First-principles data

When Ba3La4O9 [R3] is calculated with r²SCAN, the calculated Eg^dir is 3.33 eV. When ZrTi2Sb [P42/mmc] is calculated with r²SCAN, the spin polarization of the current (negative for minority spin) is 0.00 %, the lowest plasma frequency ωp along any direction is 2.63 eV, the free-carrier plasma frequency along the direction where it is highest is 3.89 eV, the ρ0λ is 13.9 10⁻¹⁶ Ω m², the best-axis resistivity scaling figure of merit ρ0 × λ is 10.3 10⁻¹⁶ Ω m² and the resistivity × electron MFP, worst axis is 16.8 10⁻¹⁶ Ω m². We ran r2SCAN+rVV10 on the (100) surface of CuS2Br6 [P-1] and found that its surface energy γ is 0.17 J/m2. When TiSe3 [P21/m] is calculated with r²SCAN, the electron-phonon coupling strength calculated with r2SCAN at a hole concentration of 0.1 per atom is 0.91, the r2SCAN ωln for hole doping of 0.1 per atom is 12.7 meV, the superconducting critical temperature Tc at a hole doping of 0.1 per atom (anisotropic theory, r2SCAN) is 9.2 K and the r2SCAN superconducting transition temperature at a doping of 0.1 holes per atom is 8.7 K. When V7Rh [Im-3m] is calculated with r²SCAN, the heat of formation is -0.19 eV atom⁻¹. We ran r²SCAN on the (1 1 -1) facet of GeSi2S6 [C2/c] and found that its ionization potential (IP) is 6.30 eV. We ran r2SCAN+DMFT at 600 K with a fixed double counting, paramagnetic, with an assumed rate for phonons on kagome Fe3Sn2 and found that its ρ(T = 600 K) calculated within DMFT is 191 uOhm cm. When HgZnSeS [R3m] is calculated with Boltzmann equation in r2SCAN+rVV10, the fraction of the phonon thermal conductivity carried by interband tunneling at room temperature (r2SCAN BTE) is 4.89 %, the ratio of κL in the most conductive direction to that in the least conductive at room temperature (Boltzmann transport, r²SCAN) is 2.10, the lowest principal lattice thermal conductivity at room temperature from the phonon Boltzmann equation with r2SCAN force constants is 0.98 W m⁻¹ K⁻¹, the average phonon broadening relative to mode frequency at room temperature from the BTE with the r2SCAN functional is 5.35 % and the direction-averaged lattice contribution to the thermal conductivity at room temperature from Boltzmann transport theory at the r2SCAN level is 1.70 W m⁻¹ K⁻¹. Experimentally, Ag2HgS2 (P21/c) has a volume of 20.34 Å³/atom (diffraction). We ran r2SCAN+rVV10 on imiterite Ag2HgS2 and found that its average volume per atom is 20.2 Å3/atom. When Al4V2O9 [P-3c1] is calculated with r²SCAN, the first peak position above the first inflection point is 1.3 eV. When the (10-17) surface of Nd2N [R-3m] is calculated with r2SCAN+rVV10, the surface energy γ is 1.06 J/m2. When wurtzite-stannite copper cadmium germanium sulfide [Pmn21] is calculated with harmonic phonons in HSE06 (as a correction to r2SCAN's), the HSE06 rms displacement of Ge along one axis at 298 K is 0.0869 angstrom and the Ge phonon band center from HSE06 is 213 cm^-1. When the (0 2 1) facet of ScSe5 [Cmcm] is calculated with LDA, the surface energy γ is 0.30 J/m2. When CuBe2GaTe4 [I-4] is calculated with r2SCAN+rVV10, the calculated density is 5.60 g/cc, the formation energy with respect to competing phases is 13 meV per atom and the atomisation energy per atom is 3.50 eV atom⁻¹. When Y3ScO6 [R-3] is calculated with a fit to the RPA's screening (on r2SCAN's bands), the screening wave vector is 1.40 Å⁻¹. We ran r2SCAN+rVV10 on Mg(SH)I [P63mc] and found that its average volume per atom is 22.7 Å3/atom. When CaPdIn [P-62m] is calculated with r2SCAN+rVV10, the average volume per atom is 22.2 Å3/atom. We ran PBEsol on the (0 1 3) facet of NbPt2 [Immm] and found that its electron work function is 4.88 eV. We ran r²SCAN on Nb4O5 [P42/nmc] and found that its elastic shear modulus is 127 GPa and its tensile modulus is 325 GPa. When Ag2HgGeTe2S2 [C2] is calculated with r²SCAN, the average volume per atom is 27.1 Å3/atom. We ran the Boltzmann equation for a metal (on r2SCAN's electron-phonon coupling, with PBEsol's spin-orbit correction) on Hf4BN3 [Pm-3m] and found that its conduction-electron mean free path at room temperature calculated with r2SCAN plus any correction for spin-orbit interaction is 6.3 nm, its resistivity due to electron-phonon scattering at room temperature is 22.55 uOhm cm, its r2SCAN resistivity of a square wire of width 8 nm at room temperature, including any spin-orbit correction is 33.5 uOhm cm, its electron transport relaxation time τtr at room temperature (Drude model, r2SCAN, incl. any SOC correction) is 6.8 fs, its resistivity anisotropy ρ_max/ρ_min (r2SCAN, with any spin-orbit correction) is 1.00 and its minimum over directions of the phonon-limited resistivity ρ at room temperature (r2SCAN, with SOC correction if any) is 22.55 uOhm cm. When LiZrGe [P4/nmm] is calculated with r2SCAN+D4, the net magnetic moment μ is 0.00 Bohr magnetons per atom. We ran Eliashberg theory (on r2SCAN's linear response, with PBEsol's spin-orbit correction) on ScHf2N3 [P-3m1] and found that its coherence length ξ of the defect-free superconductor from r2SCAN, with any correction for spin-orbit interaction is 152 nm, its λ × mean-squared phonon energy from r2SCAN (SOC correction included, if any) is 1065 meV² and its ωln is 29.6 meV. When Mg3PtCu2 [P-3m1] is calculated with r2SCAN, with independent particles, the thin-film extinction coefficient (k) at λ = 248 nm is 1.79 and the film n at 248 nm is 1.05.